trigonal ordered In0.5Al0.5P (P3m1), -1.5% [0001] uniaxial strain by M08-SO → theoretical E_g 4.0 eV [measured: In0.5Al0.5P (alloy, F-43m): smallest direct gap = 2.69 eV (film, 5 K)]
GeSi7C8 (P-4m2) by HSE06 → theoretical E_g 2.2 eV
monoclinic InAl3Ga2N6 (Cm), biaxially strained by +1.5% in the (001) plane by HSE06 → theoretical E_g 3.5 eV
trigonal In2GaN3 (P-3m1), biaxially strained by -2% in the (0001) plane by GLLB-SC → theoretical E_g 1.4 eV
InGa3AlAs2Sb3 (Cm), at 4.5 GPa by CAM-B3LYP (remark: doubtful: the k-points may have missed a band edge, or a crossing of bands) → theoretical E_g 3.9 eV
orthorhombic Ag2O3 (Fdd2) by HSE06 → theoretical E_g 1.7 eV
tetragonal PbTiO3, +2% strain along [100], no Poisson relaxation by GW (G0W0@PBEsol) → theoretical E_g 3.8 eV
tetragonal Hf2Ti2AsSb (I4mm) by optB88-vdW → theoretical E_g 0.0 eV